Computed values

A (11-20)-oriented surface of CdTe2Zn (space group P3m1) (6.6 Å film) was studied in PBEsol, where its calculated energy gap equals 1.92 eV.
In the lab, SSeSn (alloy, P-3m1) shows a band gap of 1.59 eV (nanostructure, diffuse reflectance). A 2D sheet of SSeSn (space group P-3m1) (1 layer) was studied in LDA, where its calculated energy gap equals 0.79 eV.
In the lab, CsCl (Pm-3m) shows a band gap of 8.2 eV. β-cesium chloride was studied in vdW-DF-C09, where its calculated energy gap equals 4.99 eV.
Experiment gives bulk Si3N4 (amorphous) a band gap of 5.0 eV (298 K). A (0001)-oriented surface of β-silicon nitride (5.9 Å film) was studied in PBE, where its calculated energy gap equals 2.24 eV.
Within HSEsol, a (0 1 0)-oriented surface of GeLi4S6Si (space group Cm) (11.8 Å film) is found to have a calculated energy gap of 3.47 eV.
In the lab, bulk AlN (wurtzite, P63mc) shows a band gap of 6.2 eV (300 K, direct). Within HSE06@PBE, the (10-10) surface of wurtzite AlN (space group P63mc) (16.1 Å film) is found to have a calculated energy gap of 4.06 eV.
As measured, bulk CdTe (sphalerite, F-43m) has a band gap of 1.5 eV (at Γ). Within PBEsol+D3, a (1 1 0)-oriented surface of zinc-blende cadmium telluride (4.6 Å film) is found to have a calculated energy gap of 2.19 eV.
Within PBEsol, a (11-20)-oriented surface of GeSi2 (space group P3m1) (5.8 Å film, hydrogen-capped) is found to have a calculated energy gap of 1.41 eV.
In the lab, GaSb (F-43m) shows a band gap of 0.7 eV (cubic, 300 K). Within LDA, zinc-blende gallium antimonide (remark: doubtful: the gap is so narrow that the bands may be crossed or inverted) is found to have a calculated energy gap of 0.12 eV.
Fe2GeZn (space group P4/mmm) was studied in LDA, where its calculated energy gap equals 0.00 eV.
Within r2SCAN+D3(BJ), GeHfO8TiZr (space group P2) is found to have a calculated energy gap of 3.39 eV.
Measurements on CuCrS2 (R3m) find a band gap of 0.83 eV (nanostructure, UV-vis-NIR absorption). Within PBE, copper chromium disulfide (space group R3m) is found to have a calculated energy gap of 0.41 eV.